DFT results

ZnSb3O8 [P-421m]; r2SCAN meta-GGA; minimum plasma frequency over polarization directions 1.41 eV; intermediate-to-maximum principal plasma frequency ratio 1; solar absorptivity of a planar surface 81 %; daylight transmittance at a film thickness of 10 nm 91 %; plasmonic quality factor −ε_1/ε_2 at 633 nm 0.00; reflectivity at 633 nm 9 %
WSi2O7 [Pa-3]; HSE06 hybrid DFT; computed minimum direct energy gap 4.67 eV; computed fundamental gap including spin–orbit effects 4.49 eV
Ni2AsO4F [#9]; r2SCAN+U; shear modulus 51 GPa; Young's modulus E 135 GPa
Be2AcSmO5 (021) surface [#9]; r2SCAN meta-GGA; surface energy γ 1.23 J m⁻²
Hg2GeTe4 [#82], temperature: 300; r2SCAN+rVV10; highest principal lattice thermal conductivity (LTC) at room temperature from an r2SCAN phonon BTE calculation 1.25 W m-1 K-1; average LTC at room temperature excluding isotope scattering, from r2SCAN Boltzmann transport calculations 1.10 W m-1 K-1; four-phonon contribution to the total scattering rate of heat-carrying phonons at room temperature (BTE, r2SCAN) 17.5 %; Λ at κ_cum/κ_L = 0.5 (r2SCAN phonon BTE, 300 K) 56.8 nm; lattice thermal conductivity along the a axis at room temperature from the Boltzmann transport equation with r2SCAN 1.25 W m-1 K-1; κ_L along b at room temperature (r2SCAN, phonon BTE) 1.25 W m-1 K-1 [experiment: thermal conductivity = 1 W/(m K) (polycrystal, 323 K, less the electrons' part)]
TeSe2 [C2]; r2SCAN+rVV10; shear modulus 13 GPa; Young's modulus E 34 GPa
Bi2GaRh3 (11-21) surface [#189]; r2SCAN meta-GGA; surface energy γ 0.75 J m⁻²
β′-lithium nickel phosphate; r2SCAN+U; shear modulus 72 GPa; Young's modulus E 183 GPa
Cu7Na5O6 [#71]; HSE06 hybrid DFT; computed VBM–CBM gap 2.37 eV
V2BrClF4 [#10]; r2SCAN+U+rVV10; four-phonon contribution to the total scattering rate of heat-carrying phonons at room temperature (BTE, r2SCAN+U) 10.7 %; phonon mean free path at 50% cumulative lattice thermal conductivity at room temperature (BTE, r2SCAN+U) 17.5 nm
Sc4C3 [I-43d], (332) surface; r2SCAN meta-GGA (remark: may be polar); surface energy γ 2.10 J m⁻²
FeMn2N3 [#139]; r2SCAN meta-GGA; heat of formation -0.36 eV per atom
Nb3ScO6 [#182]; r2SCAN with the gap of HSE06, with independent particles; film k at 365 nm 1.16; Re(ñ) of the film at 365 nm 3.58
Na2NiHfO4 [C2/c]; r2SCAN+U; atomic volume 11.3 Å³/atom
NaCdPO4 (sodium cadmium orthophosphate) [#62]; r2SCAN+rVV10; shear modulus 38 GPa; Young's modulus E 100 GPa
BiSr3N [#221], temperature: 300; r2SCAN meta-GGA; highest principal lattice thermal conductivity (LTC) at room temperature from an r2SCAN phonon BTE calculation 2.91 W m-1 K-1; average LTC at room temperature excluding isotope scattering, from r2SCAN Boltzmann transport calculations 2.91 W m-1 K-1; four-phonon contribution to the total scattering rate of heat-carrying phonons at room temperature (BTE, r2SCAN) 15.0 %; Λ at κ_cum/κ_L = 0.5 (r2SCAN phonon BTE, 300 K) 7.3 nm; lattice thermal conductivity along the a axis at room temperature from the Boltzmann transport equation with r2SCAN 2.91 W m-1 K-1; κ_L along b at room temperature (r2SCAN, phonon BTE) 2.91 W m-1 K-1
TaMg2N3 [#36]; HSE06 hybrid DFT; computed VBM–CBM gap 4.17 eV
AgCuP4 [#14], temperature: 600, bands: hse06, carriers: holes, doping: 19; AMSET without the carriers' screening of phonons (r2SCAN's bands fitted to HSE06's, with spin-orbit coupling); AMSET-predicted Seebeck coefficient α at n_h = 10¹⁹ cm⁻³ and T = 600 K 366 μV K⁻¹; p-type PF_max (AMSET, 600 K) 50.4 μW/(cm K²); maximum p-type power factor along the best axis at 600 K from AMSET 70.2 μW/(cm K²); AMSET p-type PF_best/PF_worst at 600 K and the optimal doping for the best axis 2.3; peak p-type ZT at 600 K with an assumed lattice thermal conductivity 1.53
NbTiPbBaO6 (210) surface [#216]; r2SCAN meta-GGA; surface energy γ 1.10 J m⁻²
HfSi2O6 [C2/c]; r2SCAN, of the electrons alone, at long wavelengths; birefringence 0.047; optical refractive index 1.711
LaCa2Na5N2 [#164], spin-orbit: if heavy; phonons alone in r2SCAN, at 300 K; phonon-limited electrical resistivity at room temperature (r2SCAN, including any spin-orbit correction) 6.74 μΩ cm; electron λ_mfp (300 K, r2SCAN, any SOC correction applied) 32.2 nm
SnSi2N2 [#36]; r2SCAN meta-GGA; computed VBM–CBM gap 1.65 eV
BiLaO4 [#15]; G0W0 with spin-orbit coupling; computed VBM–CBM gap 2.93 eV
CuIrLi4 [#191]; r2SCAN meta-GGA; heat of formation -0.07 eV per atom